DFT results

Compound	Space group	Case	Functional	Remark	Result	experimental value
TaTiP	Pmmn, #59	-	MACE-MPA-0 (machine-learned potential)	doubtful: it relaxed to a cell whose proportions differ from the given one's by over 8%	isotropic shear modulus μ (Hill approximation) 50.58 GPa; Hill-averaged Young's modulus 138.5 GPa; ν$_{VRH}$ 0.369; isotropic aggregate V$_{P}$ 5.172 km/s; transverse acoustic velocity v$_{T}$ in polycrystalline form 2.354 km/s; Θ$_{D}$ (elastic) 315.2 K	-
AgEuTeF	P4/nmm, #129	-	BEEF-vdW	-	total magnetic moment per atom 1.8 μ_B/atom	-
AgSbSn	I4mm, #107	-	DFT-LDA	-	atomic volume 23 Å³ per atom	-
alpha-GeTe	R3m	+1% uniaxial strain along [1-100], other dimensions held	r2SCAN meta-GGA	-	energy relative to the unstrained structure 0.787 meV/atom; uniaxial stress (+ tensile, − compressive) 0.895 GPa	-
HfOHI	R$\bar{3}$m, #166	-	MACE-MPA-0+D3(BJ) (machine-learned potential)	-	incompressibility 49 GPa	-
Ge$_{4}$PbC$_{3}$	P3m1, #156	-	MACE-MPA-0 (machine-learned potential)	without LO-TO splitting	highest optical phonon frequency at Γ 617 1/cm	-
ZnFe$_{2}$Y$_{3}$	P4/mmm, #123	-	MACE-MPA-0 (machine-learned potential)	doubtful: it relaxed to a cell whose proportions differ from the given one's by over 8%	atomic volume 21 Å³ per atom	-
AlInPt$_{2}$Mg$_{4}$	P$\bar{6}$m2, #187	-	r2SCAN meta-GGA	-	atomic volume 19 Å³ per atom	-
zinc-blende BP	F-43m	-2% uniaxial strain along [110]	GFN1-xTB (tight binding)	-	energy relative to the unstrained structure 5.095 meV/atom; uniaxial stress (+ tensile, − compressive) -6.931 GPa	-
NiIr$_{2}$Si$_{6}$	P$\bar{3}$m1, #164	fixed Co$_{2}$NiSi$_{6}$ cell	HSE06 hybrid DFT	-	DOS within ~0.2 eV of E$_{F}$ 0.155 states/eV per atom	-
ZnRhTi	P4mm, #99	-	HISS	-	calculated bandgap energy 0.0 eV	-
Mg3BN3	P4/mmm	-	PET-OMAD-S (machine-learned potential)	-	incompressibility 121 GPa	-
CuSO$_{4}$	I$\bar{4}$, #82	-	r²SCAN+D4	-	highest spin magnetic moment among all atomic sites 0.717 Bohr magnetons	CuSO4 (Pnma): ordered moment = 1 μB (powder, for Cu, neutron diffraction)
BiLiNa$_{2}$	P6$_{3}$/mmc, #194	-	PET-MAD-S 1.6+D3(BJ) (machine-learned potential)	-	formation enthalpy -0.6 eV per atom	-
Ir$_{3}$Fe	P4/mmm, #123	(001) biaxial strain, ε = +0.75%	PET-OMat-S (machine-learned potential)	-	atomic volume 14 Å³ per atom	-
AlGa$_{2}$AsSb$_{2}$	I$\bar{4}$m2, #119	under uniaxial strain of -2% in the [110] direction	r2SCAN meta-GGA	-	lowest optical-branch frequency at the BZ center (negative for an imaginary mode) 25.66 1/cm	-